Calculated properties

crystal & symmetry & case & lab value & method & computed smallest valence-to-conduction band gap at the same k-point [eV] \\
\hline
WS₂ & - & freestanding sheet & - & HSE & 2.538 \\
BiSbTe₃ & - & freestanding sheet, both in-plane lattice constants changed by -1% & - & PBE0@PBE & 1.985 \\
Al5Ga3N8 & P-4 & -3.6% biaxial strain in the (100) plane, other dimensions held & - & PBE+D3(BJ) & 3.312 \\
WMoTe4 & Pmmn & - & - & LDA & 0.867 \\
wurtzite ZnS & P6₃mc & uniaxial [11-20] strain of -3%, laterally clamped & unstrained ZnS (2H, P63mc): band gap 3.91 eV (2 K, gap at Gamma) & HSE06@PBE & 3.479 \\
TiSn2S6 & - & sheet & - & HSE & 1.803 \\
Mo₄Se₄TeS₃ & Cm & +1% strain applied along the [100] axis & - & GFN1-xTB (tight binding) & 1.153 \\
PbTiO₃ & Amm2 & - & - & GW (G0W0@PBE) & 4.333 \\
PbSn₃O₄H₆ & Fm-3m & P = 12 GPa & - & GGA-PBE & 0.551 \\
GeO₂ & C2/c & ε_biax = +1.6% in the (001) plane & unstrained GeO2 (rutile, P42/mnm): band gap 4.68 eV (10 K, optical absorption) & PBE0@PBE & 5.942 \\
GeSiO₄ & P2₁2₁2 & P = 4 GPa & - & revPBE+D3(BJ) & 3.134 \\
CoPS4 & - & sheet & - & HSE & 2.569 \\